formula; space group; expt.; method; average volume per atom [Å³ per atom]
YRhPtZn; F-43m; -; DFT-r2SCAN; 17.0
Cm5Tc2O12; C2/m; -; DFT-r2SCAN; 14.1
La5Cu2In; I4/mcm; -; DFT-r2SCAN; 29.6
Eu3Rh4Pb13; Pm-3n; -; DFT-r2SCAN; 25.9
Pd2PtAg; R-3m; -; DFT-r2SCAN; 15.5
ScZnSb2; Cm; -; DFT-r2SCAN; 22.6
TlBa2CuHgO5; I4mm; -; DFT-r2SCAN; 17.6
AgCuZnSnSe4; I-4; -; r2SCAN+rVV10; 24.3
Sr2PdIn2; C2/m; -; DFT-r2SCAN; 29.8
Hf2CuZn; Amm2; -; DFT-r2SCAN; 17.5
Pd6Cu3Sn; P2_1/m; -; DFT-r2SCAN; 14.4
Zr3Pd4P3; Pnma; volume 15.64 Å³/atom (295 K, diffraction); DFT-r2SCAN; 15.8
MnFe2Ni9; P4/mmm; -; DFT-r2SCAN; 11.0
NaBiMnF6; P-31c; -; r2SCAN+U; 14.8
Ba2Au4Ga3Ge; P-4m2; -; DFT-r2SCAN; 22.9
Hf3VIr12; P4/mmm; -; DFT-r2SCAN; 14.9